Lu2Ni2In (P4/mbm), (100) surface, 7.2 Å film by SevenNet-0 (machine-learned potential) -> surface energy γ 1.19 J/m²
cesium gold sulfide (CsAuS) (Cmcm, No. 63), As_S, 1/8 substitution by HSEsol (remark: doubtful) -> calculated largest E_g near the Fermi energy 1.252 eV
TaRu5 intermetallic (P-62m, No. 189), (10-10)-oriented surface, t_film = 4.1 Å by DFT-r2SCAN -> average nearest-neighbor distance 2.506 angstrom, separation of the film's two opposite outermost atomic planes 2.506 angstrom, shortest interatomic distance d_min 2.469 angstrom
monoclinic Pt3Si by DFT-r2SCAN -> unit-cell edge length a 7.681 angstrom, lattice parameter b 7.859 angstrom, cell length c 5.389 angstrom, mass density 17.10 g cm⁻³, average nearest-neighbor distance 2.383 angstrom, cell angle beta (conventional cell) 132.9 °; vs observed: a = 7.724, b = 7.767, c = 5.39 Å (on the paper's own axes), density 17.56 g/cm³ (α, low-temperature, GePt3 type)